DFT results

LDA run on ordered GeS₀.₅Se₀.₅ (No. 38) finished: cell volume per atom = 19.9 A^3/atom
HSE06@PBE run on In₂Zn₃S₆ (No. 156), +3.6% (0001) biaxial strain finished: calculated Eg^dir = 1.401 eV [measured: unstrained In2Zn3S6 (P3m1): band gap = 2.8 eV (optical absorption)]
r2SCAN run on MoZrN₂ (No. 187) finished: density of states within about 0.2 eV of the Fermi energy = 0.428 states/eV per atom, average Fermi velocity = 2.742 10⁵ m/s
rev-vdW-DF2 run on MoPtS₄ (No. 10), at 1 GPa finished: cell volume per atom = 18.1 A^3/atom
MACE-MPA-0 (machine-learned potential) run on α-cristobalite SiO₂ finished: cell volume per atom = 15.5 A^3/atom [measured: volume = 14.27 Å³/atom (296 K, diffraction)]
PET-MAD-S 1.6 (machine-learned potential) run on In7Te10 (R32), +2.4% biaxial strain in the (11-20) plane, other dimensions held finished: strain energy = 5.194 meV atom⁻¹, average in-plane normal stress (+ tensile, − compressive) = 0.845 GPa
LDA run on Ba₂CsPBr₂ (No. 187) finished: isotropic shear modulus μ (Hill approximation) = 12.91 GPa, polycrystalline Young's modulus (Hill) = 33.57 GPa, single-crystal elastic constant C11 = 41.82 GPa, single-crystal elastic constant C12 = 22.99 GPa, single-crystal elastic constant C13 = 18.06 GPa
PET-OMat-S (machine-learned potential) run on CuAgCo₂ (No. 10), +0.75% (001) biaxial strain finished: strain energy = 1.458 meV atom⁻¹, average in-plane normal stress (+ tensile, − compressive) = 2.362 GPa
PBE run on zinc blende AlP, -1.2% (110) biaxial strain finished: calculated Eg^dir = 3.110 eV [measured: unstrained AlP (zincblende, F-43m): smallest direct gap = 3.63 eV (at zone centre, extrapolated to 0 K)]
PBEsol run on ordered Sn₀.₅Ge₀.₁Si₀.₄ (No. 160), +2% (112̄0) biaxial strain finished: calculated band gap = 0.00 eV
rSCAN run on TiNbN2 (P4/mmm), +3% shear strain between [110] and [001] finished: density of states within about 0.2 eV of the Fermi energy = 0.454 states/eV per atom, average Fermi velocity = 7.782 10⁵ m/s
GFN1-xTB (tight binding) run on rock salt InN finished: elastic Debye temperature θD = 422.4 K [measured: InN (P63mc): Debye temperature = 660 K (calorimetric, fit over narrow temperature range, heat capacity Debye fit)]
PBE run on 10H-ZnS finished: directionally averaged hole effective mass (harmonic mean) = 0.397 m₀ [measured: ZnS (phase not stated): hole mass = 0.59 m_e]
r2SCAN run on ordered Ta₀.₇₅Nb₀.₂₅Ru (No. 47), at 6 GPa finished: cell volume per atom = 15.5 A^3/atom
PBE run on ScGa2BN4 (P3m1), on the lattice of ScAl2BN4 finished: calculated Eg^dir = 2.616 eV
HSE06@PBE run on InBN₂ (No. 156) finished: calculated Eg^dir = 1.893 eV
PBEsol run on SbB₂N₃ (No. 194) finished: density of states within about 0.4 eV of the Fermi energy = 0.398 states/eV per atom
PBEsol run on PtPdSi2 (P21/m) finished: density of states within about 0.2 eV of the Fermi energy = 0.236 states/eV per atom
PET-MAD-S 1.6 (machine-learned potential) run on BiAuCu₂ (No. 216) finished: single-crystal elastic constant C11 = 84.74 GPa, single-crystal elastic constant C12 = 105.0 GPa, single-crystal elastic constant C44 = -73.75 GPa
PBE run on Na₃OI (No. 221), +2.4% (001) biaxial strain (remark: without LO-TO splitting) finished: highest phonon wavenumber at q = 0 (without LO–TO splitting) = 326 1/cm
PBEsol run on hexagonal diamond Si (P63/mmc), -1% uniaxial strain along [1-100] finished: cell volume per atom = 19.9 A^3/atom [measured: unstrained Si (Fd-3m): volume = 20.02 Å³/atom (298 K, diffraction)]
MACE-MPA-0 (machine-learned potential) run on BiBa₂ScO₆ (No. 225), P4/mmm chemical order, 100% hetero-pairs finished: isotropic aggregate VS = 3.300 km/s, elastic Debye temperature θD = 438.9 K
PET-MAD-S 1.6 (machine-learned potential) run on Li3Zn (I4/mmm) finished: ΔEf = -0.09 eV/atom
LDA run on AlPO4 (I-4) finished: single-crystal elastic constant C33 = 61.45 GPa, single-crystal elastic constant C44 = 16.20 GPa, νH = 0.118, isotropic aggregate VP = 4.484 km/s, isotropic aggregate VS = 2.950 km/s, elastic Debye temperature θD = 395.2 K [measured: AlPO4 (α-quartz type, P3121): Poisson's ratio = 0.09 (298 K, Hill average from single-crystal constants, ultrasonic pulse), longitudinal speed of sound = 5.29 km/s (298 K, Hill average from single-crystal constants, ultrasonic pulse), transverse speed of sound = 3.55 km/s (298 K, Hill average from single-crystal constants, ultrasonic pulse), Debye temperature = 492.5 K (298 K, from elastic constants, ultrasonic pulse)]
PBEsol run on ordered Al₀.₅Ga₀.₅ (No. 123) finished: density of states within about 0.2 eV of the Fermi energy = 0.395 states/eV per atom, average Fermi velocity = 14.49 10⁵ m/s
HSE06@PBE run on Zn₂Hg₃MgS₆ (No. 156), uniaxial strain ε = -2.25% along [0001] finished: calculated Eg^dir = 1.292 eV
PBE run on Na₂H₂SbCl (No. 6) finished: cell volume per atom = 23.3 A^3/atom
r2SCAN run on VNbO₄ (No. 65), uniaxial strain ε = +0.75% along [001] finished: density of states within about 0.2 eV of the Fermi energy = 0.451 states/eV per atom, spin polarization near the Fermi level = 96.38 %, maximum site-projected spin moment = 1.770 Bohr magnetons, strain energy = 4.392 meV atom⁻¹, uniaxial stress (+ tensile, − compressive) = 2.264 GPa
HSE06@PBE run on Bi3SbSe6, sheet finished: calculated Eg^dir = 1.546 eV
PBE run on ordered Hf₀.₂₅Ti₀.₇₅O₂ (No. 71), uniaxial strain ε = +1% along [010] finished: cell volume per atom = 11.3 A^3/atom
Tersoff (force field) run on GeSi3 (P2/m), -1% uniaxial strain along [100] finished: cell volume per atom = 20.5 A^3/atom
MACE-MPA-0 (machine-learned potential) run on TiZr₂HfSi₄ (No. 25), at 3 GPa finished: cell volume per atom = 16.8 A^3/atom